r2SCAN+rVV10 run on cubic KPbCl3 finished: E_form = -1.7 eV atom⁻¹
r2SCAN+rVV10 run on Ta4VC5 in C2/m finished: E_form = -0.7 eV atom⁻¹
r2SCAN+rVV10 run on Pt3BrCl5 in P21 finished: E_form = -0.5 eV atom⁻¹
HSEsol run on KLiGeF6 in P63mc finished: E_form = -2.9 eV atom⁻¹
r2SCAN run on LiEuO2 in Pnma finished: E_form = -2.7 eV atom⁻¹
r2SCAN run on ordered ThSe0.5S1.5 in Pmc21 finished: E_form = -2.3 eV atom⁻¹
r2SCAN run on NaAlH2 in Cmcm finished: E_form = -0.2 eV atom⁻¹
PBE run on CsAg in Pm-3m finished: E_form = 0.1 eV atom⁻¹
r2SCAN+rVV10 run on KHf2Te6 in Amm2 finished: E_form = -0.9 eV atom⁻¹
PBE run on LiBaInSb2 in P2/m finished: E_form = -0.7 eV atom⁻¹
PBE run on Pb3Lu2Te2O12 in P1 finished: E_form = -1.7 eV atom⁻¹
r2SCAN run on KClO4 in C2/c finished: E_form = -0.7 eV atom⁻¹ [experiment: KClO4 (Pnma): formation enthalpy -432.8 kJ/mol (298.15 K, evaluated thermochemical table)]
r2SCAN run on Cr2TiSe4 in C2/m finished: E_form = -1.0 eV atom⁻¹
PBE run on Zr2V4N3 in P-421m finished: E_form = -1.1 eV atom⁻¹
PBE run on Dy3Tl2 in P4/mbm finished: E_form = -0.3 eV atom⁻¹
r2SCAN run on CoMnSe3 in Cc finished: E_form = -0.3 eV atom⁻¹